DFT results

compound & space group & system & method & remark & V/N [A^3/atom] & experimental value \\
\hline
RuCo$_2$PdNi$_4$ & No. 47 & - & MACE-MPA-0 (machine-learned potential) & - & 12.0 & - \\
NbNi$_3$ & No. 11 & - & PBEsol & - & 11.9 & NbNi3 (Pmmn): volume = 12.32 Å³/atom (diffraction) \\
LuAlH$_6$ & No. 166 & at 4 GPa & MACE-MPA-0+D3(BJ) (machine-learned potential) & - & 7.3 & - \\
CsHgScCl$_6$ & No. 149 & - & r2SCAN & - & 34.2 & - \\
Fe$_7$Co & No. 166 & - & PBEsol & - & 10.9 & - \\
Bi$_2$TeO$_6$ & No. 64 & [010] axis strained uniaxially by +2% & r2SCAN & - & 13.6 & - \\
InB$_3$N$_4$ & No. 38 & +1.5% (010) biaxial strain & HSE06 & - & 9.9 & - \\
Ca$_2$MgCo$_2$ & No. 71 & - & HSE06 & doubtful & 24.2 & - \\
CsCl-type MgO & - & at 4 GPa & HSE06 & - & 8.8 & MgO (Fm-3m) at ambient pressure: volume = 9.34 Å³/atom (diffraction) \\
Hg3Zn2Se2Te3 & Imm2 & - & Stillinger-Weber (force field) & - & 28.9 & - \\
C$_5$H$_4$N$_2$O$_2$ & No. 11 & - & r2SCAN+D3(BJ) & - & 9.5 & volume = 10.17 Å³/atom (293 K, diffraction) \\
VNi & No. 123 & [001] axis strained uniaxially by +1% & MACE-MPA-0 (machine-learned potential) & - & 12.1 & - \\
ScCo$_2$Sn & No. 221 & - & MACE-MPA-0 (machine-learned potential) & - & 15.0 & ScCo2Sn (Fm-3m): volume = 14.81 Å³/atom (diffraction) \\
Nb7Ni & Im-3m & - & BEEF-vdW & - & 17.3 & - \\
beta-Al2TiO5 & Cmcm & +1.2% biaxial strain in the (001) plane & r2SCAN & - & 10.3 & - \\
NiGe & P63/mmc & - & MS2 & - & 13.5 & NiGe (Pnma): volume = 13.40 Å³/atom (diffraction) \\